Calculated properties

We ran r2SCAN+SOC on Pt₈Ge(110) [No. 139] (d_slab = 11.7 Å) (remark: doubtful: it includes the strain energy of another functional's geometry) and found that its surface energy σ is 1.99 J/m^2.

We ran optPBE-vdW on substitutional Hf on the Ta site (Hf_Ta) in TaIr₂Cu [No. 123] (on 1 of 8 sublattice sites) (remark: doubtful: it includes the strain energy of another functional's geometry) and found that its ΔE_sub is -1.25 eV.

We ran r²SCAN on substitutional Sr on the La site (Sr_La) in La₂Ag₃CuAl₄ [No. 21] (on 1 of 6 sublattice sites) and found that its ΔE_sub is 0.67 eV.

When LiLa2MoO6 [P21/c] is calculated with HISS (remark: doubtful: the cell may not be fully relaxed), the computed width of the largest electronic gap close to EF is 2.457 eV and the computed energy separation between the highest filled and lowest empty states is 2.457 eV.

When substitutional Al on the Mg site (Al_Mg) (site 3 of 4) in Mg₄Pd₅Sn₆ [No. 8] (on 1 of 12 sublattice sites) is calculated with GGA-PBEsol, the density of states within about 0.4 eV of the Fermi energy is 0.387 states/eV per atom.

We ran SevenNet-l3i5 (machine-learned potential) on CsLiCdO₂ [No. 2] and found that its lowest zone-centre optic mode frequency (negative when imaginary) is 39.69 cm⁻¹.

We ran HISS on ordered In₀.₄Al₀.₆As [No. 8] and found that its computed electronic band gap is 2.09 eV.

We ran GGA-PBEsol on V₅Ru₂Fe(100) [No. 139] (d_slab = 6.2 Å) and found that its density of states within about 0.2 eV of the Fermi energy is 1.154 states/eV per atom.

When Cd substituting for Ga in Rh7Ga [Fm-3m] (1 in 4) is calculated with HSE12s, the density of states within about 0.4 eV of the Fermi energy is 0.666 states/eV per atom.

When the (100) surface of SrMgGe [Pnma] (7.8 Å film) is calculated with HSE (remark: doubtful: it includes the strain energy of another functional's geometry), the surface energy σ is 0.99 J/m^2.

When InSbTe₂ [No. 160] is calculated with HSE, the computed energy separation between the highest filled and lowest empty states is 0.151 eV.

When neutral antisite Ge on the Si sublattice (Ge_Si) (site 5 of 10) in SnGeSi₁₀ [No. 156] (48-atom supercell, referenced to the pure elements) is calculated with r2SCAN+rVV10, the ΔEf is 0.00 eV.

When a freestanding sheet of GeP [No. 164] (2 monolayers) is calculated with r2SCAN+D3(BJ), the VBM depth below vacuum is 5.42 eV.

We ran r²SCAN on a neutral Pd vacancy (site 1 of 2) in Pt12Pd3Ga [P4/mmm] (32-atom cell) and found that its average outward displacement of the defect's nearest neighbors is -0.050 angstrom and its largest host-atom relaxation distance is 0.081 angstrom.

When BaSrCa₂Sb₂O(100) [No. 107] (d_slab = 9.6 Å) is calculated with MACE-MPA-0 (machine-learned potential), the surface energy σ is 0.72 J/m^2.

When K₂MgSnTe₄ [No. 121] is calculated with HSE, the V/N is 35.0 Å3/atom.

When V₅Al(100) [No. 65] (d_slab = 8.6 Å) is calculated with GGA-PBEsol, the density of states within about 0.2 eV of the Fermi energy is 1.230 states/eV per atom.

When substitutional Sb on the Sn site (Sb_Sn) in CoB₂SnO₆ [No. 148] (on 1 of 4 sublattice sites) is calculated with r²SCAN, the ΔE_sub is 2.40 eV.

When HfSHBr [No. 160] is calculated with MACE-MPA-0+D3(BJ) (machine-learned potential), the bulk modulus K is 67 GPa.

We ran r2SCAN+SOC on Zr₂TaRh [No. 123] and found that its density of states within about 0.4 eV of the Fermi energy is 0.835 states/eV per atom.

When a neutral vacancy on the Zn sublattice (V_Zn) (site 2 of 3) in ordered Mg₀.₂₅Zn₀.₇₅O [No. 9] (32-atom supercell, referenced to the pure elements) is calculated with MACE-MPA-0 (machine-learned potential), the ΔEf is 4.36 eV.

We ran HSE on neutral antisite In on the As sublattice (In_As) (site 3 of 5) in ordered In₀.₈₇₅Al₀.₁₂₅As₀.₆₂₅Sb₀.₃₇₅ [No. 6] (32-atom simulation cell) (remark: doubtful: the moment doesn't fit the electron count, so bands are partly filled on this k-mesh) and found that its computed energy separation between the highest filled and lowest empty states is 0.000 eV, its cell spin magnetic moment is 1.25 μB and its largest on-site spin moment is 0.193 μB.

We ran TM on Pd₂AuSi₄ [No. 166] and found that its density of states within about 0.2 eV of the Fermi energy is 0.295 states/eV per atom.

When a neutral vacancy on the I sublattice (V_I) (site 1 of 3) in La₆Ge₃I₅ [No. 2] (28-atom simulation cell) is calculated with r²SCAN, the average outward displacement of the defect's nearest neighbors is 0.095 angstrom and the largest host-atom relaxation distance is 0.097 angstrom.

When Ti2CN [P3m1] is calculated with HSE, the density of states within about 0.4 eV of the Fermi energy is 0.240 states/eV per atom.

When Ta₂Co₃Au₂ [No. 166] is calculated with GGA-PBEsol, the formation energy from the elements is -0.13 eV atom⁻¹.

We ran SG4 on substitutional Sn on the Si site (Sn_Si) in SrSiO₃ [No. 221] (on 1 of 8 sublattice sites) and found that its computed width of the largest electronic gap close to EF is 2.453 eV and its computed energy separation between the highest filled and lowest empty states is 2.453 eV.

We ran HSE on GaAl₂N₃ [No. 9] and found that its computed electronic band gap is 4.59 eV. Experimentally, GaAl2N3 (alloy, P63mc) has a band gap of 4.87 eV (film, optical transmittance and reflectance).

We ran r²SCAN on neutral antisite Te on the Si sublattice (Te_Si) (site 1 of 2) in La₅Si₂Te [No. 69] (32-atom supercell, referenced to the pure elements) (remark: doubtful: this method may have relaxed the cell to another structure than the given one) and found that its ΔEf is -1.35 eV.

We ran HSE on a neutral vacancy on the Co sublattice (V_Co) (next to 4 Co, 2 Nb, 4 Ru and 2 Ta) in Ta₂NbRu₄Co₅ [No. 6] (24-atom supercell, referenced to the pure elements) (remark: doubtful: it includes the strain energy of another functional's geometry) and found that its ΔEf is 1.72 eV.

When substitutional Te on the P site (Te_P) in In₃NP₂ [No. 119] (on 1 of 10 sublattice sites) is calculated with r²SCAN, the cell length a is 3.997 angstrom, the c is 16.92 angstrom, the ⟨dNN⟩ (dopant site, 4-fold coordination) is 2.815 angstrom and the per-atom volume change ΔV/V0 is 2.757 %.

When neutral antisite Mg on the Au sublattice (Mg_Au) in CaMg₂Au₂ [No. 123] (30-atom simulation cell) is calculated with GGA-PBEsol, the density of states within about 0.4 eV of the Fermi energy is 0.469 states/eV per atom.